When W3V (space group Cmmm) is calculated with r2SCAN meta-GGA, the mean atomic volume is 15.3 Å3/atom. We ran GGA-PBEsol on ordered In0.5Al0.5As0.5Sb0.5 (space group R3m) and found that its mean atomic volume is 28.5 Å3/atom. When Ta3CN2 (space group Ama2) is calculated with GGA-PBE, the mean atomic volume is 11.8 Å3/atom. When Pb2WO5 (space group C2/m) is calculated with GGA-PBE, the mean atomic volume is 18.8 Å3/atom. We ran r2SCAN meta-GGA on IrTeSe (space group Cm) and found that its mean atomic volume is 21.9 Å3/atom. When Pd4Se3S5 (space group R3) is calculated with GGA-PBE, the mean atomic volume is 18.7 Å3/atom. We ran Stillinger-Weber (force field) on ordered ZnS0.4Se0.4Te0.2 (space group I-4m2) and found that its mean atomic volume is 22.9 Å3/atom. When Al2In2PAs3 (space group Pmm2) is calculated with GGA-PBEsol, the mean atomic volume is 25.0 Å3/atom. When Ni2Pt (space group Immm) is calculated with PET-OMat-S (machine-learned potential), the mean atomic volume is 12.5 Å3/atom. When strontium disilicide (SrSi2) (space group I4_1/amd) is calculated with SevenNet-l3i5 (machine-learned potential), the mean atomic volume is 22.9 Å3/atom. Measurements on it find a volume of 22.63 Å³/atom (diffraction). When ordered Si0.5Ge0.5 (space group Fmmm) is calculated with GGA-PBEsol, the mean atomic volume is 16.8 Å3/atom. When γ-TiAl (space group P4/mmm) is calculated with GGA-PBEsol, the mean atomic volume is 15.7 Å3/atom. When Rb4GeS4 (space group P-43m) is calculated with GGA-PBEsol, the mean atomic volume is 31.4 Å3/atom. We ran GGA-PBE on AlGa2ScIn2N6 (space group Cm) and found that its mean atomic volume is 13.5 Å3/atom. We ran GGA-PBEsol on ordered In0.75Ga0.25N (space group Pm) and found that its mean atomic volume is 14.4 Å3/atom. We ran PET-OMAD-S (machine-learned potential) on In2S3 (space group R-3c) and found that its mean atomic volume is 22.0 Å3/atom. Measurements on In2S3 (R-3c) find a volume of 21.83 Å³/atom (diffraction). When SnFe3 (space group Fm-3m) is calculated with GGA-PBEsol, the mean atomic volume is 13.0 Å3/atom. As measured, SnFe3 (P63/mmc) has a volume of 13.98 Å³/atom (diffraction). When Li4ClF3 (space group Pm-3m) is calculated with r2SCAN+D3(BJ)-ATM, the mean atomic volume is 10.4 Å3/atom. We ran PET-OMAD-S (machine-learned potential) on VMn (space group Pm-3m) and found that its mean atomic volume is 11.4 Å3/atom. In the lab, it shows a volume of 12.19 Å³/atom (diffraction). When cubic boron arsenide (space group F-43m) is calculated with GGA-PBEsol, the mean atomic volume is 13.6 Å3/atom. Experiment gives BAs (F-43m) a volume of 13.63 Å³/atom (diffraction). When α-cobalt is calculated with GGA-PBE, the mean atomic volume is 10.8 Å3/atom. Measurements on it find a volume of 11.08 Å³/atom (diffraction). We ran PBE+D3(BJ) on ordered WS1.5Se0.5 (space group P2/m) and found that its mean atomic volume is 18.0 Å3/atom. We ran CHGNet 0.3.0 (machine-learned potential) on chalcopyrite copper indium telluride and found that its mean atomic volume is 31.2 Å3/atom. As measured, it has a volume of 29.33 Å³/atom (diffraction). We ran revPBE on InAgRbCsCl6 (space group F-43m) and found that its mean atomic volume is 32.0 Å3/atom.